Compound & Space group & System & Method & Remark & Result & observed \\
\hline
CSi5N8 & I-4 & neutral Si on the C site (Si(C)), relative to the pure elements, supercell of 56 atoms & MACE-MPA-0 (machine-learned potential) & - & formation energy -5.24 eV & - \\
B20 MnSi & P213 & (001) facet, film thickness 6.7 Å & GGA-PBEsol & - & net magnetic moment 0.86 μB/atom & - \\
SnO & Pmn21 & sheet, 4 layers & HSE06@PBE & - & ionization energy 5.52 eV & SnO (P4/nmm): ionisation energy = 4.65 eV (film, p-type, measured in air, photoelectron spectroscopy in air) \\
CdSiBi2 & I-42d & (110) facet, film thickness 9.2 Å & GGA-PBE & doubtful: it includes the strain energy of another functional's geometry & surface energy 0.34 J/m2 & - \\
Fe2CoNi & P4/mmm & - & revPBE & - & density of states within about 0.4 eV of the Fermi level 1.017 states/eV per atom; spin polarisation near the Fermi level -70.91 %; largest spin moment on one atom 2.781 μB & - \\
Cs2SnBrCl5 & I4mm & - & GGA-PBEsol & - & bulk modulus 11 GPa & - \\
pyrite-type NiS2 & - & neutral Ni vacancy (V(Ni)), supercell of 24 atoms, under nickel-rich conditions & LDA & - & formation energy 1.18 eV & - \\
HfZrGe2O8 & I-4 & - & revPBE & doubtful: it includes the strain energy of another functional's geometry & formation energy -2.39 eV/atom & - \\
TiS2 & I-42d & - & HSE03 & - & theoretical smallest direct gap 2.455 eV & - \\
K2RhF6 & - & (10-10) surface slab, about 10 Å thick, with rubidium in place of the outermost potassium & GGA-PBEsol & - & largest spin moment on one atom 0.526 μB & - \\
LiAg3O2 & R-3m & - & GGA-PBEsol & - & elastic constant C44 2.16 GPa & - \\
Ag4AlGa3Se4Te4 & C2 & - & GGA-PBEsol & - & mean distance from Al to its 4 nearest neighbours 2.520 Å; mean distance from Ga to its 4 nearest neighbours 2.531 Å & - \\
NaTl-type LiZn & Fd-3m & (111) surface, 10.7 Å film & revPBE & doubtful: the k-mesh, or the interpolation on it, may be too coarse & density of states within about 0.2 eV of the Fermi level 0.371 states/eV per atom & - \\
BeTiB & P-6m2 & (11-20) facet, film thickness 9.8 Å & GGA-PBE & - & work function 4.28 eV & - \\
δ-GaSe & P63mc & sheet, 4 layers & PBE+D3(BJ) & - & ionization energy 5.24 eV & GaSe (P-6m2): ionisation energy = 5.4 eV (ultraviolet photoemission in ultrahigh vacuum) \\
ScZr2C3 & I4/mmm & (001) facet, film thickness 20.8 Å & GGA-PBEsol & - & density of states within about 0.2 eV of the Fermi level 0.396 states/eV per atom & - \\